Calculated properties

## TaTi2Co6 in C222, orthorhombic
r2SCAN meta-GGA results
volume: 12.6 Å³/atom

## spinel Sn3N4 in Fd-3m, cubic
PET-OMat-S (machine-learned potential) results
volume: 13.6 Å³/atom

## TiO2-II in Pbcn, orthorhombic, biaxially strained by +0.5% in the (010) plane
DFT (PBEsol) results
volume: 10.2 Å³/atom
observed: unstrained TiO2 (P42/mnm): volume 10.41 Å³/atom (diffraction)

## ordered Hf0.5Zr0.25Ti0.25O2 in P-42m, tetragonal
r2SCAN meta-GGA results
volume: 10.7 Å³/atom

## Pd3P2S8 in P-3m1, -1.5% uniaxial strain along [1-100]
PBE+D3(BJ) results
volume: 22.1 Å³/atom
observed: unstrained Pd3P2S8 (P-3m1): volume 22.54 Å³/atom (diffraction)

## PbBi2TiO6 in Pmm2, orthorhombic
r2SCAN meta-GGA results
volume: 17.1 Å³/atom

## RuPtPdNi in Pmmm, orthorhombic
PET-OMat-S (machine-learned potential) results
volume: 13.9 Å³/atom

## A15 Ta3Au in Pm-3n
DFT-LDA results
volume: 16.9 Å³/atom
observed: volume 17.78 Å³/atom (diffraction)